Simulation summary

When Cr1 O2 Tl1 (R-3m, rhombohedral) is calculated with r²SCAN+rVV10, the cell volume per atom is 12.9 Å³ per atom.
We ran HSE06 on Cs1 P3 Zn4 (R-3m, rhombohedral) and found that its calculated band gap is 1.01 eV.
We ran r2SCAN on Ra3BaO4 (P-6m2) and found that its ΔHf is -2.57 eV per atom.
We ran r²SCAN+rVV10 on As1 Rh1 Sb1 (Pmn21, orthorhombic) and found that its calculated density is 8.44 g/cm3, its decomposition energy ΔEd (compound minus competing phases) is 79 meV atom⁻¹, its E_coh is 4.38 eV per atom and its DOS(EF) is 0.26 per eV per atom. Experiment gives As1 Rh1 Sb1 (arsenopyrite, P21/c) a density of 8.55 g/cm³ (298 K).
When Ba2 Fe6 O11 (R3, rhombohedral) is calculated with PBE+U, the ΔHf is -2.02 eV per atom.
We ran r2SCAN on Fe9Co7 (Pm-3m) and found that its total magnetic moment per atom is 2.41 μB per atom.
When V2IrB2 (Pnnm) is calculated with r2SCAN, the total magnetic moment per atom is 0.00 μB per atom.
We ran r²SCAN+U on BiFeO3 (bismuth ferrite) (P63/mmc, hexagonal) and found that its ΔHf is -1.42 eV per atom.
When Mo1 O4 P1 (P4122, tetragonal) is calculated with r²SCAN+U, the total magnetic moment per atom is 0.00 μB per atom.
When SnF3 (Pm-3m) is calculated with PBE, the ΔHf is -2.31 eV per atom.
We ran r2SCAN on Sr2CuO2F2 (Cmce) and found that its calculated Eg (direct) is 1.37 eV.
We ran PBE on Ba1 Cr1 Sb3 (Cmcm, orthorhombic) and found that its highest magnetic moment on any atom is 2.23 Bohr magnetons, its saturation magnetization is 0.00 T, its Fermi-level spin polarization magnitude is 0.0 % and its energy by which FM order is favored over the best competing order is -83 meV per magnetic atom.
When CdI2-type magnesium iodide is calculated with r²SCAN+rVV10, the cell volume per atom is 34.3 Å³ per atom. When it is measured, the volume is 34.18 Å³/atom (150 K, diffraction).
We ran r2SCAN on Al1 O4 W1(20-1) surface (C2/m, monoclinic) (against: water) and found that its IE (semilocal DFT) is 6.95 eV and its semilocal electron affinity χ = E_vac − EC is 5.54 eV.
We ran r2SCAN on Bi3 O7 Sb1 (P-1, triclinic) and found that its calculated density is 8.65 g/cm3, its decomposition energy ΔEd (compound minus competing phases) is -13 meV atom⁻¹ and its E_coh is 4.09 eV per atom.
When B6 Mo1 Re1 Ta1 (P3m1, trigonal) (without spin polarization) is calculated with r2SCAN, the cell volume per atom is 9.3 Å³ per atom.
When CsCoCl3 (cesium cobalt trichloride) (P63/mmc, hexagonal) is calculated with r²SCAN+U+rVV10, the calculated density is 3.74 g/cm3.
When Rb2MnCl5 (Cmcm) is calculated with r²SCAN+U+rVV10 (remark: the magnetic order is undecided), the total magnetic moment per atom is 0.50 μB per atom.
When Ag1 Cd1 O4 V1 (Cmcm, orthorhombic) is calculated with r2SCAN, the bulk modulus is 109 GPa.
We ran r²SCAN+U on O4 Ti1 V1 (Pmc21, orthorhombic) and found that its total magnetic moment per atom is 0.00 μB per atom.
When TiTe (titanium monotelluride) (P63/mmc, hexagonal) is calculated with r2SCAN, the bulk modulus is 59 GPa.
We ran HSE06 on scheelite-type lutetium arsenate and found that its calculated band gap is 5.87 eV.
When Cs2 Mg1 O6 Te2 (R-3m, rhombohedral) is calculated with r2SCAN, the calculated density is 5.09 g/cm3, the decomposition energy ΔEd (compound minus competing phases) is 37 meV atom⁻¹ and the E_coh is 3.95 eV per atom.
When BiRhBr (P21/c) is calculated with r²SCAN+rVV10, the total magnetic moment per atom is 0.00 μB per atom.